First-principles data

formula & space group & case & theory & remark & result & observed \\
\hline
ordered Ge0.5Si2.5N4 & Pm & O-on-N substitution (ON) (site 3 of 8), 1 out of 16 & PBEsol & - & substitution energy 0.19 eV & - \\
Ta4MoS10 & Cm & nanosheet, 2L & r2SCAN & - & workfunction 6.03 eV & - \\
In3NP2 & P3m1 & (11-20) surface, 5.9 Å film & HSE06 & - & theoretical direct band gap 1.588 eV & - \\
BiSbSeTe2 & P2_1/m & nanosheet, 1 layer thick & rev-vdW-DF2 & doubtful: it includes the strain energy of another functional's geometry & enthalpy of formation -0.17 eV per atom & - \\
Si3C5 & Cm & - & rev-vdW-DF2 & - & theoretical band gap Eg 0.32 eV & - \\
MnPtSb & F-43m & - & RPBE & - & electronic density of states near the Fermi level (within about 0.4 eV) 0.291 states/eV per atom; degree of spin polarisation around EF 65.65 %; largest on-site spin moment 3.907 μ_B & ordered moment = 4.02 μB (for Mn, the spin part alone, by x-ray magnetic circular dichroism) \\
alpha-quartz SiO2 & P3221 & (0001) surface, 5.5 Å film & HSE06@PBE & - & theoretical band gap Eg 5.43 eV & bulk SiO2 (quartz, P3121): band gap = 9.0 eV (approximate) \\
Sn3PtSe8 & P-3m1 & neutral Pt-on-Sn antisite defect (PtSn) (site 2 of 2), supercell of 36 atoms & LDA & doubtful & cell spin magnetic moment 0.000 μ_B & - \\
vacancy-ordered double perovskite rubidium hexachlorostannate(IV) & Fm-3m & (1 1 1) surface, 17.5 Å thick layer & rSCAN & - & IP 7.26 eV & - \\
ordered InP0.5As0.5(11-20) surface & R3m & 4.3 Å thick layer & r2SCAN & - & IP 5.49 eV & - \\
K2BiAsSnS6 & P3 & - & LDA & - & speed of sound (longitudinal, polycrystalline) 3.749 km/s; transverse sound velocity vt of the polycrystalline aggregate 1.982 km/s; θD from the mean sound velocity 224.9 K & - \\
GeTiO4(1 0 0) surface & Cmmm & 6.5 Å thick layer & PBE & - & EA 5.34 eV & - \\
CoAl (cobalt monoaluminide) & R-3m & (10-10) surface, 3.9 Å thick layer & PBEsol & - & workfunction 4.35 eV & - \\
ordered HgSe0.5Te0.5(11-20) surface & P3m1 & 8.9 Å thick layer & PBE+D3(BJ) & doubtful: it includes the strain energy of another functional's geometry & surface energy γ 0.24 J/m² & - \\
LiCuO2 & C2/m & - & PBE & - & cell parameter a 5.894 Å; b lattice parameter 2.729 Å; lattice parameter c 5.554 Å; crystal density 4.332 g/cm^3; avg. NN distance rNN 1.925 Å; mean interatomic distance between lithium and its 6 nearest neighbouring atoms 2.157 Å & - \\
CdHgSeTe(11-20) surface & R3m & 6.7 Å thick layer & PBEsol & - & surface energy γ 0.24 J/m² & - \\